Simulation summary

Formula & Space group & System & Functional & Calculated smallest direct gap [eV] & experimental value \\
\hline
InNaClBr & P4mm & - & HSE06@PBE & 3.325 & - \\
Ge$_5$Si$_3$ & P3m1 & - & GW (G0W0 from PBEsol) & 0.868 & - \\
4H-carbon & - & - & hybrid DFT (HSE06) & 6.713 & C (diamond, Fd-3m): smallest direct gap 7.3 eV \\
HgCdS$_2$ & P3m1 & [0001] axis strained uniaxially by -1% & HSE06@PBE & 1.162 & - \\
PbSn4Te5 & I4/mmm & - & BLYP & 0.297 & - \\
wurtzite silicon carbide & - & (0001) biaxial strain, ε = +0.75% & GW (G0W0 from LDA) & 4.907 & unstrained SiC (cubic, F-43m): smallest direct gap 6.0 eV (300 K) \\
GeSi$_4$C$_7$ & P$\bar{6}$ & applied [11$\bar{2}$0]–[1$\bar{1}$00] shear of +0.75% & HSE06@PBE & 0.783 & - \\
GaBP$_2$ & P$\bar{4}$m2 & - & DFT-PBE & 0.746 & - \\
ZnHg$_3$S$_2$Se$_2$ & P3m1 & - & hybrid DFT (HSE06) & 0.440 & - \\
InBP$_2$ & P$\bar{4}$m2 & - & hybrid DFT (HSE06) & 1.190 & - \\
Hg4CdSeTe4 & R3m & on the lattice of Hg4ZnSeTe4 & PBEsol0 & 0.539 & - \\
hexagonal K6ZnS4 & #186 & - & DFT (LDA) & 1.799 & - \\
Zn$_7$SSe$_6$ & Imm2 & uniaxially strained by +2.4% along [100], zero transverse strain & PBEsol+D3 & 1.417 & - \\
LaYAl2O6 & Imm2 & - & HSE06@PBE & 6.085 & - \\
AlGaInAs$_3$ & P3m1 & - & PBEsol0 & 1.410 & - \\
tetragonal hafnium oxide & - & (001) biaxial strain, ε = -0.8% & DFT-PBE & 4.662 & unstrained HfO2 (monoclinic, P21/c): smallest direct gap 5.61 eV (powder, 300 K, diffuse reflectance) \\
Al$_2$NP & R3m & uniaxially strained by +1.6% along [1$\bar{1}$00], zero transverse strain & hybrid DFT (HSE06) & 0.243 & - \\